Computed values

formula; symmetry; measured; functional; remark; calculated band gap [eV]
C7H7NO5S; #2; -; HSE06 hybrid DFT; -; 3.76
Ta2O5; Pmma; Ta2O5 (Amm2): band gap = 4.0 eV (powder, diffuse reflectance); HSE06 hybrid DFT; -; 3.50
Mg2Zn2Ga; #71; -; r2SCAN meta-GGA; -; 0.00
Co2Pt; I4/mmm; -; HSE06 hybrid DFT; -; 0.00
Au4In2Sn; #166; -; HSE06 hybrid DFT; -; 0.00
GaF2; C2/c; -; HSE06 hybrid DFT; -; 3.67
NdOsO4; #33; -; r2SCAN meta-GGA; 4f levels left out; 1.02
LaYAgAl; #99; -; r2SCAN meta-GGA; -; 0.00
RaSeF; #12; -; HSE06 hybrid DFT; -; 2.76
Na2CdUS4; #10; -; HSE06 hybrid DFT; -; 2.56
CeIrGeH; #187; -; HSE06 hybrid DFT; -; 0.00
Ti3SBr4Cl3; #143; -; HSE06 hybrid DFT; -; 2.38
CsNaPtBr6; #149; -; HSE06 hybrid DFT; -; 2.93
LiPF6; #148; -; HSE06 hybrid DFT; -; 10.79
Sn3Bi4; P-43m; -; HSE06 hybrid DFT; -; 0.26
ZnMn3O7; #148; -; HSE06 hybrid DFT; -; 3.37
BaCaRh4; #216; -; r2SCAN meta-GGA; -; 0.00
BaRhSiN; #129; -; HSE06 hybrid DFT; -; 0.00
CuCoMnTe3; #11; -; HSE06 hybrid DFT; -; 0.00
Pu2Au3Al4Si2; #65; -; r2SCAN meta-GGA; -; 0.00
Li6Te2S; #139; -; HSE06 hybrid DFT; -; 3.24
BaC4O4; #140; -; HSE06 hybrid DFT; -; 4.15
K6CdF12; #148; -; r2SCAN meta-GGA; -; 0.00
Gd3Mg2Sb3O14; #166; -; r2SCAN meta-GGA; -; 3.52